Experimentally, AlCuO2 (P63/mmc) has a volume of 9.99 Å³/atom (diffraction). r²SCAN predicts that 2H-AlCuO₂ in P6₃/mmc, #194 has a volume per atom of 9.9 A^3/atom.

r²SCAN predicts that Ag₃PS₄ in Pmn2₁, #31 has a bulk elastic modulus of 44 GPa.

r²SCAN gives Sc4SiS2 in Pnma (no spin) a bulk elastic modulus of 90 GPa.

r²SCAN predicts that a (102) slab of Ni₃Ca₅ in I4/mcm, #140 (NM calculation) has a WF of 2.93 eV.

r²SCAN+rVV10 predicts that Mg2GeSiN4 in Pmn21 has a bulk elastic modulus of 176 GPa.

r²SCAN gives a (10-2) slab of V₃Si₂O₈ in P2₁/c, #14 a WF of 4.46 eV.

the RPA on the bulk modulus (on r²SCAN's orbitals) predicts that Cd₃AuSc₄ in P4/mmm, #123 has a bulk modulus in the random-phase approximation of 83.2 GPa.

r²SCAN gives BeSeO₄ in I-4, #82 a modulus of elasticity in shear of 29 GPa and an elastic modulus of 68 GPa.